First-principles data

Formula & Symmetry & System & Theory & Remark & Result & experiment \\
\hline
beta-InSe & P63/mmc & -3% biaxial strain in the (0001) plane & PBE+D3(BJ) & - & lattice constant a 3.912 Å; lattice constant c 17.07 Å; density 5.688 g/cm³; mean distance to the nearest neighbour 2.635 Å; shortest distance from In to its first shell of neighbours 2.635 Å; longest distance from In to its first shell of neighbours 2.786 Å & unstrained InSe (hexagonal, P63/mmc): density 5.55 g/cm³; unstrained InSe (β, P63/mmc): a = 4, c = 16.62 Å (exfoliated flakes, X-ray diffraction) \\
AgMnF3 & Pm-3m & - & DFT (PBEsol) & not the ground state & energy of formation -1.65 eV per atom & - \\
LiV2O4 & P2_1/m & uniaxial ε_[001] = -4.5%, ε_⊥ = 0 & DFT (PBEsol) & - & density of states within about 0.4 eV of the Fermi level 0.526 states/eV per atom; spin polarisation near the Fermi level 81.58 %; largest spin moment on one atom 1.337 μB & - \\
SrCaPt10 & P6/mmm & - & PET-MAD-S 1.6 (machine-learned potential) & - & volume 18.4 Å³ per atom & - \\
Pb2ZrTiO6 & P4/mmm & pressurized to 2.5 GPa & r²SCAN+rVV10 & - & mean electron mass 0.79 electron masses & - \\
Rb2CdSe2O6 & R-3m & - & revTPSS & - & calculated smallest direct gap 4.146 eV & band gap 4.75 eV (powder, UV-vis diffuse reflectance) \\
Cu & Fm-3m & - & WC & - & density of states within about 0.2 eV of the Fermi level 0.298 states/eV per atom; mean Fermi velocity 10.97 10⁵ m/s; shear modulus (Hill average) 56.52 GPa; Young's modulus (Hill average) 152.0 GPa; elastic constant C11 201.7 GPa; elastic constant C12 143.7 GPa & shear modulus 46 GPa (fcc), Young's modulus 124 GPa (wire), C11 168.4 GPa (single crystal, 300 K, adiabatic), C12 121.4 GPa (cubic, single crystal, 298 K) \\
InGaAl2P4 & P-4m2 & - & PET-OMat-S (machine-learned potential) & - & lowest optical phonon at the zone centre (negative if imaginary) 69.92 cm⁻¹ & - \\
GaS & R-3m & -1.2% biaxial strain in the (0001) plane & PBE+D3(BJ) & - & strain normal to the (0001) plane 0.663 % & - \\
VSe2 & P-3m1 & (0001) in-plane biaxial strain of +1.5% & PBE+D3(BJ) & - & volume 19.1 Å³ per atom & - \\
TaW6Mo & R-3m & - & PET-OMat-S (machine-learned potential) & without LO-TO splitting & top optical phonon 227 cm⁻¹ & - \\
MgCu2-type ScFe2 & - & - & DFT (PBEsol) & - & energy of formation -0.31 eV per atom & - \\